First-principles data

Within DFT-r2SCAN, Ag4LaY [F-43m] is found to have a cell volume per atom of 22.3 Å³/atom. Fe2In3 [P-3m1] was studied in DFT-PBEsol, where its cell volume per atom equals 18.2 Å³/atom. SrCaZr2N4 [P4mm] was studied in r2SCAN0, where its cell volume per atom equals 16.4 Å³/atom. Y3AuNiCuAl3 [P-6] was studied in PET-OMat-S (machine-learned potential), where its cell volume per atom equals 19.6 Å³/atom. Within DFT-HSE06, Ra2SrS3 [Immm] is found to have a cell volume per atom of 33.1 Å³/atom. Within DFT-HSE06, B11 TiAu [P4/nmm] is found to have a cell volume per atom of 16.7 Å³/atom. In the lab, TiAu (Pm-3m) shows a volume of 17.23 Å³/atom (diffraction). Within DFT-r2SCAN, Ta2HfW5 [P-4m2] is found to have a cell volume per atom of 16.8 Å³/atom. Ba4O3 [P-43m] (biaxial ε_∥ = +2.4%, (111) plane) was studied in DFT-r2SCAN, where its cell volume per atom equals 32.5 Å³/atom. Within MACE-MPA-0 (machine-learned potential), IrAsSe [P213] is found to have a cell volume per atom of 18.0 Å³/atom. Within PET-OMAD-S+D3(BJ) (machine-learned potential), GaAl3N4 [P-4m2] (-1.2% biaxial strain in the (001) plane) is found to have a cell volume per atom of 10.4 Å³/atom. Within DFT-HSE06, TaRu5Si4 [P4/mmm] (under 8 GPa pressure) is found to have a cell volume per atom of 12.5 Å³/atom. PbSnSSe [Cm] was studied in vdW-DF3-opt1, where its cell volume per atom equals 25.9 Å³/atom. Nb6C2ON3 [Cm] (-2.4% biaxial strain in the (001) plane) was studied in SevenNet-l3i5 (machine-learned potential), where its cell volume per atom equals 11.6 Å³/atom. Within r2SCAN+D3(BJ), trigonal barium disilicide [P-3m1] (under 2 GPa pressure) is found to have a cell volume per atom of 24.4 Å³/atom. Measurements on BaSi2 (P-3m1) at ambient pressure find a volume of 25.20 Å³/atom (diffraction). Rh7Al [Fm-3m] was studied in DFT-r2SCAN, where its cell volume per atom equals 13.7 Å³/atom. Within PBE0, CdPb3Te4 [Pmm2] is found to have a cell volume per atom of 33.8 Å³/atom. Within SCAN, CsKO2 [C2/c] is found to have a cell volume per atom of 22.7 Å³/atom. Rb2Li2ThO4 [C2/m] was studied in SevenNet-l3i5 (machine-learned potential), where its cell volume per atom equals 17.6 Å³/atom. Within MACE-MPA-0 (machine-learned potential), Co4HfNbSi4 [Cmmm] is found to have a cell volume per atom of 13.0 Å³/atom. CrRh2 [P6_3/mmc] (biaxial ε_∥ = +1%, (11-20) plane) was studied in SCAN+rVV10, where its cell volume per atom equals 12.9 Å³/atom. Within DFT-r2SCAN, InAl4N5 [I-4] is found to have a cell volume per atom of 11.3 Å³/atom. TiPt6Pd [P4/mmm] (-1% biaxial strain in the (001) plane) was studied in DFT-r2SCAN, where its cell volume per atom equals 15.0 Å³/atom. Within DFT-r2SCAN, ZrGe (zirconium monogermanide) [Pnma] is found to have a cell volume per atom of 18.8 Å³/atom. Within PET-OMat-S (machine-learned potential), ZrTa3Al2 [Fmm2] is found to have a cell volume per atom of 18.2 Å³/atom.